According to HSE06@PBE, K2GeAs2 (space group Ibam) has a calculated smallest direct gap of 1.607 eV.
According to DFT-LDA, Li2CuSb (space group F-43m, No. 216) has a calculated smallest direct gap of 0.822 eV.
Measurements on unstrained GaN (hexagonal, P63mc) find a band gap of 3.4 eV. At the GGA-PBE level, wurtzite GaN (space group P63mc, No. 186) (uniaxially strained by +2% along [1-100]) shows a calculated smallest direct gap of 1.592 eV.
At the PBE0 level, ordered HfSn0.5Ge0.5O4 (space group Immm, No. 71) shows a calculated smallest direct gap of 4.495 eV.
According to GGA-PBEsol, Cs2LiInCl6 (space group P4/mmm) (-1.6% biaxial strain in the (001) plane) has a calculated smallest direct gap of 1.222 eV.
At the HSE level, Sc2GaN3 (space group P-3m1, No. 164) (fixed Sc2InN3 cell) shows a calculated smallest direct gap of 3.172 eV.
At the GGA-PBE level, ordered Ga0.5Al0.5N (space group P3m1, No. 156) (+1% (0001) biaxial strain) shows a calculated smallest direct gap of 2.800 eV.
Experiment gives unstrained FeSi (cubic FeSi (B20), P213) a smallest direct gap of 0.07 eV (single crystal, 7 K, spectroscopic ellipsometry). At the GW (G₀W₀@PBE) level, ε-FeSi (space group P213, No. 198) (uniaxially strained by -1% along [001]) (remark: doubtful: the k-points may have missed a band edge, or a crossing of bands) shows a calculated smallest direct gap of 0.219 eV.